First-principles data

rigid-ion Morse (force field) predicts that Sn2GeSiO8 (#6) ((001) in-plane biaxial strain of +0.75%) has an atomic volume of 10.5 A^3/atom.
PBE predicts that Ni5Te8 (P-3m1) (-0.8% biaxial strain in the (11-20) plane) has an atomic volume of 21.7 A^3/atom.
PBEsol predicts that HfNiSi (F-43m) (-3% biaxial strain in the (001) plane) (remark: doubtful) has an electron band mass of 0.65 m_0.
LDA predicts that Fe3Co3Si2 (#160) ((0001) in-plane biaxial strain of -3%) has a largest local spin magnetic moment μ_spin of 2.808 Bohr magnetons.
AM05 predicts that PdNi (P-6m2) (+1.5% biaxial strain in the (10-10) plane, other dimensions held) has a mean density of states in a window of roughly ±0.2 eV centred on E_F of 2.009 states/eV per atom, a mean Fermi speed of 2.008 10⁵ m/s, a spin polarization ratio near the Fermi energy of -81.82 %, a largest local spin magnetic moment μ_spin of 0.829 Bohr magnetons, an E_strain of 7.748 meV atom⁻¹ and a mean in-plane stress σ_∥ (positive = tensile) of 6.344 GPa.
PBEsol predicts that In5ScN6 (#157) (constrained to the In5AlN6 lattice) has an incompressibility of 172 GPa.
When MgCu4Sn (F-43m) is measured, a = 7.044 Å (cubic, ordered Cu2Mg (C15) type, X-ray diffraction). PBE gives MgCu4Sn (F-43m) a cell parameter a of 7.088 Å, a mass per unit volume of 7.410 g/cm^3, a mean nearest-neighbour distance of 2.643 Å, a distance from copper to the closest atom in its first coordination shell of 2.495 Å and a longest Cu–X distance (X = first-shell neighbor) of 2.517 Å.
PBE gives TiV2Co20Si6 (Fm-3m) a formation energy from the elements of -0.24 eV/atom.
SevenNet-l3i5 (machine-learned potential) gives SrRuSe3 (#221) a speed of sound (longitudinal, polycrystalline) of 3.477 km/s, an aggregate shear-wave velocity V_S of 0.900 km/s and a θ_D from elastic constants of 103.8 K.
r2SCAN predicts that rock-salt cadmium telluride (#225) (-2.25% [110] uniaxial strain) has a mean density of states in a window of roughly ±0.2 eV centred on E_F of 0.331 states/eV per atom, a mean Fermi speed of 5.165 10⁵ m/s, an E_strain of 2.426 meV atom⁻¹ and a σ_uniaxial (tensile > 0) of -1.241 GPa.
Experimentally, MgO (Fm-3m) has a band gap of 7.8 eV. HSE06@PBE predicts that B4 magnesium oxide has a calculated minimum direct band gap of 5.067 eV.
PBE+D3(BJ) gives TiMoS2Se2 (#156) (-1% [1-100] uniaxial strain) an atomic volume of 18.9 A^3/atom.
PBEsol+D3(BJ)+U gives CdZnSSe (#156) ((0001) in-plane biaxial strain of -2.25%) an atomic volume of 21.6 A^3/atom.
PBEsol predicts that ZrTiCu2 (Amm2) has a mean density of states in a window of roughly ±0.2 eV centred on E_F of 1.170 states/eV per atom and a mean Fermi speed of 1.919 10⁵ m/s.
r2SCAN predicts that Te2Ta2S9 (Fdd2) has an electron band mass of 1.28 m_0.
Measurements on CdSe (P63mc) find a bulk modulus of 55 GPa. PBE+D3 gives wurtzite cadmium selenide an incompressibility of 50 GPa.
PBEsol gives zinc selenide (#186) (constrained to the ZnS lattice) a lowest zone-centre optic mode frequency (negative when imaginary) of 16.23 1/cm.
PBE gives VNbO4 (#115) (pressure: 6 GPa) a magnetic moment of 0.33 μ_B/atom.
r2SCAN predicts that HfZrTa2Si4 (#25) has a calculated bandgap energy of 0.00 eV.
PET-OMat-S+D3(BJ) (machine-learned potential) gives CsNaPb2Cl6 (#123) an atomic volume of 37.0 A^3/atom.
SevenNet-0 (machine-learned potential) gives BSbO4 (#141) an incompressibility of 199 GPa.
MACE-MPA-0 (machine-learned potential) predicts that Zr2InSi (#194) has a formation energy from the elements of -0.46 eV/atom.
PBEsol gives TaNbC2 (#187) (constrained to the TaNbN2 lattice) a mean density of states in a window of roughly ±0.2 eV centred on E_F of 0.717 states/eV per atom and a mean Fermi speed of 3.993 10⁵ m/s.
In the lab, unstrained AgF2 (Pbca) shows a volume of 13.80 Å³/atom (diffraction). LDA predicts that alpha-silver(II) fluoride (#61) (-2% [100] uniaxial strain) has an atomic volume of 13.0 A^3/atom.
In the lab, FeTe2 (Pnnm) shows a volume of 21.44 Å³/atom (diffraction). r2SCAN predicts that marcasite FeTe2 (Pnnm) has an atomic volume of 21.1 A^3/atom.
vdW-DF-C09 predicts that Ca2BiTaO6 (#25) (remark: doubtful: it includes the strain energy of another functional's geometry) has a formation energy from the elements of -2.59 eV/atom.
PBEsol gives CrFeTe2 (#164) a formation energy from the elements of 0.00 eV/atom.
rev-vdW-DF2 gives ScGe2SbTe5 (#156) ((0001) in-plane biaxial strain of +0.5%) a cell parameter a of 4.237 Å, a unit cell dimension c of 16.98 Å, a mass per unit volume of 5.977 g/cm^3, a mean nearest-neighbour distance of 2.934 Å, a distance from germanium to the closest atom in its first coordination shell of 2.909 Å and a longest Ge–X distance (X = first-shell neighbor) of 3.109 Å.
PET-OMat-S (machine-learned potential) gives SnSi5C6 (#156) an incompressibility of 183 GPa.
r2SCAN gives CdHg4S5 (#160) (remark: doubtful: it includes the strain energy of another functional's geometry) a formation energy from the elements of -0.34 eV/atom.
PBEsol gives Sn2GeSi7 (#160) a formation energy from the elements of 0.10 eV/atom.
LDA predicts that a 2D sheet of NbSSe (remark: doubtful) has an electron work function of 6.06 eV.